DFT results

According to r2SCAN, NaLi₃(SO₄)₂ (P3̄, No. 147) has a formation energy per atom of -2.00 eV/atom. According to r2SCAN+rVV10, GdTh₂OsSb₂ (P6₃/mmc, No. 194) has a net magnetization of 1.30 μ_B/atom. At the PBE level, Li₂SnS₃ (C2/m, No. 12) shows a formation energy per atom of -0.90 eV/atom. According to PBE, GdNiSn (Pnma, No. 62) has a formation energy per atom of -0.66 eV/atom. At the r2SCAN+rVV10 level, NiTeI₆ (R3, No. 146) shows a mean atomic volume of 36.9 Å³ per atom. According to r2SCAN, UOs₂Si₂ (I4/mmm, No. 139) has a mass density of 13.44 g/cc, an atomization energy per atom of 6.89 eV/atom and a total density of states (TDOS) at EF of 0.605 per eV per atom. At the the learned potential PET-MAD, at its own relaxed structure and not DFT's level, Li₂PbO₂ (C2/c, No. 15) shows a mean atomic volume of the MLFF-optimized structure of 11.92 Å³ per atom, an E_f (MLIP energies, MLIP-relaxed geometries) of -1.642 eV/atom and a ML-potential decomposition energy (negative if stable, all structures relaxed with the same potential) of 59 meV/atom. At the HSE06 level, LiLuI₄ (P2/c, No. 13) shows a theoretical bandgap energy of 3.80 eV. At the PBE level, Cs2SnI6 (Fm-3m) shows a mean atomic volume of 48.5 Å³ per atom. As measured, it has a volume of 43.67 Å³/atom (293 K, diffraction). At the r2SCAN level, ScCo₂Si₂ (Pbcm, No. 57) shows a net magnetization of 0.00 μ_B/atom. According to r2SCAN, V₄CrIrSi₂ (Pm, No. 6) has a formation energy per atom of -0.56 eV/atom. According to r2SCAN, tetragonal lanthanum dicarbide (I4/mmm, No. 139) has a mean atomic volume of 17.1 Å³ per atom. As measured, it has a volume of 16.95 Å³/atom (diffraction). According to r2SCAN, LaRu₂Al₂B (P4/mmm, No. 123) has a shear elastic modulus of 98.9 GPa and a Young's modulus of 240 GPa. At the PBE level, KIr₂O₆ (Fd3̄m, No. 227) shows a mean atomic volume of 14.5 Å³ per atom. According to optB86b-vdW, hexagonal GST124 has a net magnetization of 0.00 μ_B/atom. At the r2SCAN level, Ca3Ir2 (P4132) shows a mean atomic volume of 21.7 Å³ per atom. According to PBE, PtPb₂ (I4/mcm, No. 140) has a formation energy per atom of -0.14 eV/atom. At the r2SCAN level, WFeB (Pnma, No. 62) shows a spin polarisation of the current along its most favourable direction of 10 %, a maximal altermagnetic spin-splitting energy of 0.50 eV, an average altermagnetic spin splitting of 0.115 eV and an energy of the lowest non-altermagnetic order relative to the lowest altermagnetic order of 7.8 meV per magnetic atom. At the r2SCAN level, BaPbWO₅ (C2/m, No. 12) shows a net magnetization of 0.00 μ_B/atom. According to PBE, TmNi₂B₂ (C2/c, No. 15) has a formation energy per atom of -0.42 eV/atom. At the r2SCAN level, Y2BeSi3 (P6/mmm) shows a bulk modulus B of 101 GPa. According to r2SCAN, sodium hydrogen selenide (P3₁12, No. 151) has a net magnetization of 0.00 μ_B/atom. At the r2SCAN+D4 level, C6H8S3 (C2) shows a mean atomic volume of 12.0 Å³ per atom. At the r2SCAN level, BaAgSn (P6̄m2, No. 187) shows a mass density of 6.51 g/cc, an energy above the lowest-energy combination of other phases of 23 meV/atom, an atomization energy per atom of 3.26 eV/atom and a total density of states (TDOS) at EF of 0.23 per eV per atom.